Calculated properties

When AgHgKS₂ (space group C2/m) is calculated with HLE16, the calculated energy band gap is 1.49 eV. We ran PET-OMAD-S (machine-learned potential) on Ag₂CdGeSSe₃ (space group P1) and found that its polycrystalline shear modulus in the Voigt-Reuss-Hill approximation is 15.38 GPa, its E_Hill is 42.24 GPa, its highest phonon frequency at q = 0 for the cell used in the calculation is 342.3 cm^-1, its energy per atom referenced to the Cm atomic arrangement is 0.793 meV per atom, its VRH Poisson's ratio is 0.373 and its longitudinal wave velocity of the polycrystalline aggregate is 3.678 km s⁻¹. We ran PET-MAD-S 1.6 (machine-learned potential) on AgGe₂Ti (space group P4/nmm) and found that its polycrystalline shear modulus in the Voigt-Reuss-Hill approximation is 34.88 GPa, its E_Hill is 94.26 GPa, its c11 is 149.5 GPa, its c12 is 136.0 GPa, its c13 is 68.64 GPa and its c33 is 131.0 GPa. When CaP₄ (space group P2₁/c) is calculated with vdW-DF3-opt1, the calculated energy band gap is 0.27 eV. We ran SevenNet-l3i5 (machine-learned potential) on Ag₃NaTe₄Ti (space group P4̄3m) and found that its polycrystalline shear modulus in the Voigt-Reuss-Hill approximation is 5.65 GPa, its E_Hill is 15.86 GPa, its c11 is 33.28 GPa, its c12 is 24.85 GPa, its c44 is 6.87 GPa and its VRH Poisson's ratio is 0.404. We ran PBEsol on tetragonal zircon BiO₄V (space group I4₁/amd) and found that its ΘD (elastic) is 335.9 K. When Be₂Mg₃SSe₄ (space group I4̄m2) is calculated with PET-MAD-S 1.6 (machine-learned potential) (remark: without LO-TO splitting), the highest optical phonon frequency at Γ is 528 cm^-1. In experiments on C3H6O (P21/c) at ambient pressure, the volume is 8.99 Å³/atom (240 K, diffraction). When C₃H₆O (space group P2₁/c) (at 6 GPa) is calculated with r2SCAN+rVV10, the volume is 6.3 Å³/atom.